| Compound | Symmetry | System | Method | Remark | Result | observed |
|---|---|---|---|---|---|---|
| Lu2GaScO6 | P-6m2 | +1.5% uniaxial strain along [1-100] | PET-MAD-S 1.6 (machine-learned potential) | - | strain energy 1.598 meV atom⁻¹; longitudinal stress in uniaxial tension (+) or compression (−) 2.734 GPa | - |
| Pb3S2Te | I4/mmm | - | r2SCAN+rVV10 | - | electron effective mass m* 0.18 m0 | - |
| Li7TiO6 | R3 | - | WC | - | density of states within about 0.4 eV of the Fermi energy 0.371 states/eV per atom | - |
| SnNb2Te6 | - | sheet | SCAN | doubtful | density of states within about 0.2 eV of the Fermi energy 0.418 states/eV per atom | - |
| Sn2SbVO6 | Pmm2 | - | SCAN | - | density of states within about 0.2 eV of the Fermi energy 0.161 states/eV per atom; spin polarization around the Fermi energy 42.05 %; maximum spin magnetic moment on a single atom 0.982 μB | - |
| Ga2Al2SiO8 | C2/m | - | HSE06@PBE | - | computed lowest direct band-gap energy E_dir 5.582 eV | - |
| TaSi5C6 | P3m1 | -2.4% biaxial strain in the (11-20) plane, other dimensions held | GFN1-xTB (tight binding) | - | density of states within about 0.4 eV of the Fermi energy 0.217 states/eV per atom; strain energy 20.31 meV atom⁻¹; mean in-plane stress σ_∥ (positive = tensile) -12.25 GPa | - |
| CoNi | Pm-3m | - | MACE-MPA-0 (machine-learned potential) | - | formation energy 0.15 eV atom⁻¹ | - |
| WSSe | - | sheet | PBE0@PBE | - | computed band-gap energy 2.87 eV | - |
| Ca2ScMnBi4 | P-4m2 | - | PBEsol | - | calculated density 7.636 g/cm^3; avg. NN distance r_NN 3.078 Å; lattice parameter a 4.478 Å; c 11.02 Å; average nearest-neighbor distance at the 8-coordinate Sc site 3.029 Å | - |
| Fe9PtNi2 | P4/mmm | at 10 GPa | PBEsol | - | lattice parameter a 3.490 Å; c 10.32 Å; calculated density 10.77 g/cm^3; avg. NN distance r_NN 2.415 Å; shortest bond length from Fe to its first coordination sphere 2.401 Å; largest Fe–ligand distance in the first coordination shell 3.485 Å | - |
| BiSbTe3 | - | sheet, +2% biaxial strain in its plane | GLLB-SC | - | computed lowest direct band-gap energy E_dir 1.553 eV | - |
| InAlO3 | R32 | - | WC | - | electron effective mass m* 0.25 m0 | - |
| Ge2In2STe4 | R3m | on the lattice of Ge2Bi2STe4 | rev-vdW-DF2 | - | density of states within about 0.2 eV of the Fermi energy 0.320 states/eV per atom | - |
| MnPt2Pd9 | P-3m1 | - | LDA | doubtful | density of states within about 0.4 eV of the Fermi energy 1.256 states/eV per atom; spin polarization around the Fermi energy 4.00 % | - |
| elpasolite Cs2LiYCl6 | Fm-3m | - | GW (G₀W₀@PBE) | - | computed lowest direct band-gap energy E_dir 7.818 eV | band gap 7.5 eV (estimate from optical spectroscopy) |